* tetragonal B4 Co4 La1 (space group P4<sub>2</sub>/n), compare: mixture: RPBE V<sub>0</sub> (RPBE) 10.91 Å³/atom, RPBE enthalpy of formation ΔH<sub>f</sub> at 0 K -0.423 eV per atom
* cubic Ag2 In1 Sc1 (space group Fm-3m), (110)-oriented surface: DFT (PBE) surface energy 1.04 J m-2
* BiScGeTe4 (space group R3m): r2SCAN+rVV10 formation energy from the elements -0.59 eV per atom
* monoclinic Br1 Cl2 Cr2 I1 (space group Pm): r2SCAN+rVV10 crystallographic density D<sub>x</sub> 3.93 g/cm³, cohesive energy 3.27 eV per atom
* orthorhombic Cu1 I3 Te1 Zn2 (space group Pmm2): HSE06+D3 formation energy from the elements -0.49 eV per atom
* cubic Au1 Cs1 (space group Fm-3m): DFT (r2SCAN) mean atomic volume 48.1 Å³/atom; vs expt.: Au1 Cs1 (Pm-3m): volume 38.60 Å³/atom (293 K, diffraction)
* hexagonal Ac1 Li2 Rh3 (space group P6/mmm), (0001)-oriented surface, same orientation, cut at a different position: DFT (r2SCAN) surface energy 1.58 J m-2
* Ac3Th6C7 (space group P-3m1): r2SCAN+rVV10 crystallographic density D<sub>x</sub> 9.79 g/cm³, energy relative to the most stable decomposition products 36 meV per atom, cohesive energy 6.79 eV per atom, density of states at the Fermi energy 0.43 per eV per atom